Simulation summary

1. CoGeTi (space group P-6m2, No. 187): HSEsol net magnetic moment μ 0.29 μ_B/atom
2. MnFe2Ni (space group I4/mmm): DFT (LDA) (remark: doubtful) net magnetic moment μ 0.46 μ_B/atom
3. S4Sc2Ti (space group Cmmm, No. 65), lattice fixed to that of Sc2HfS4: PBEsol+SOC net magnetic moment μ 0.08 μ_B/atom
4. Co2Ni2Ru (space group R-3m, No. 166), +0.8% biaxial strain parallel to (0001): DFT-PBEsol net magnetic moment μ 0.84 μ_B/atom
5. GaPbTi2Zr2 (space group I4mm, No. 107): WC net magnetic moment μ 0.25 μ_B/atom
6. As2Ba2MnO2Zn2 (space group I4/mmm, No. 139), (001) biaxial strain, ε∥ = +1%, ε⊥ = 0: AM05 net magnetic moment μ 0.54 μ_B/atom
7. Cl3Cu (space group C2/m, No. 12), -2.4% [001] uniaxial strain: r2SCAN+D4 net magnetic moment μ 0.00 μ_B/atom
8. CaMnSe2O8 (space group C2/m): DFT-PBEsol net magnetic moment μ 0.42 μ_B/atom
9. TiZn (space group P4/mmm): DFT-PBEsol net magnetic moment μ 0.00 μ_B/atom
10. AlNi2Pd (space group P4/mmm, No. 123): DFT-HSE06 net magnetic moment μ 0.33 μ_B/atom
11. Gd2LaPb9 (space group P-3m1, No. 164): HISS net magnetic moment μ 1.21 μ_B/atom
12. RbCeS2 (space group R-3m), +2.4% uniaxial strain along [1-100]: DFT-HSE06 net magnetic moment μ 0.25 μ_B/atom
13. RbMoSO6 (space group P312): LDA+SOC net magnetic moment μ 0.01 μ_B/atom
14. Fe6GeTl (space group P4/mmm, No. 123): DFT-PBEsol net magnetic moment μ 1.69 μ_B/atom
15. Mn5SbTe2 (space group I4/mmm, No. 139): r2SCAN+rVV10 (remark: doubtful: it relaxed to a cell whose proportions differ from the given one's by over 8%) net magnetic moment μ 2.51 μ_B/atom
16. CoSi2WZr (space group I-4m2, No. 119), +3% biaxial strain parallel to (110): PBEsol+SOC net magnetic moment μ 0.29 μ_B/atom
17. Re2S5SeTa (space group P3m1, No. 156): DFT-PBEsol net magnetic moment μ 0.00 μ_B/atom
18. Ni4Ru (space group R-3m, No. 166): DFT-r2SCAN (remark: doubtful) net magnetic moment μ 0.66 μ_B/atom
19. F4Rb2V (space group I4/mmm, No. 139), -0.5% biaxial strain parallel to (001): LC-ωPBE net magnetic moment μ 0.00 μ_B/atom
20. Co3Fe2Ge (space group P-3m1, No. 164), uniaxial strain ∥ [0001]: -3%, transverse dimensions constant: r2SCAN+rVV10 net magnetic moment μ 1.81 μ_B/atom
21. AuNi2Pt3 (space group P4/mmm, No. 123): vdW-DF-C09 net magnetic moment μ 0.30 μ_B/atom
22. MoNiO3 (space group R-3, No. 148), (0001) biaxial strain, ε∥ = +2%, ε⊥ = 0: DFT-HSE06 (remark: doubtful: the cells may be in different spin or electronic states, so their differences needn't come from the stated change) net magnetic moment μ 0.00 μ_B/atom
23. Co5V (space group Cmmm, No. 65): DFT-PBEsol (remark: doubtful) net magnetic moment μ 0.73 μ_B/atom
24. L12 FePd3 (space group Pm-3m, No. 221), at 2.5 GPa: DFT-HSE06 net magnetic moment μ 1.16 μ_B/atom; vs measured: FePd3 (Pm-3m) at ambient pressure: saturation moment per atom 1.09 μB (experimental moment per formula unit)
25. Gd2In (space group P63/mmc, No. 194): PBEsol+U net magnetic moment μ 5.08 μ_B/atom
26. Cd4Mo (space group Im-3m, No. 229), lattice fixed to that of MoIn4: DFT (LDA) net magnetic moment μ 0.35 μ_B/atom
27. PtNi (space group R-3m), +1% biaxial strain in the (11-20) plane, other dimensions held: optB86b-vdW net magnetic moment μ 0.48 μ_B/atom; vs measured: unstrained PtNi (disordered, Fm-3m): saturation moment per atom 0.25 μB (disordered, vibrating sample magnetometer)
28. CoMnSi4 (space group P4/mmm, No. 123): DFT-r2SCAN net magnetic moment μ 0.20 μ_B/atom
29. Gd3Cu2AgO6 (space group C2/m): DFT-r2SCAN net magnetic moment μ 1.75 μ_B/atom
30. ScCo2Sn (space group Fm-3m): MS1 net magnetic moment μ 0.37 μ_B/atom; vs measured: saturation moment per atom 0.255 μB (at 4.2 or 5 K)
31. Ba2RuCdO6 (space group C2/m): LAK net magnetic moment μ 0.20 μ_B/atom
32. S3TeVW (space group P3m1, No. 156): DFT-PBEsol net magnetic moment μ 0.11 μ_B/atom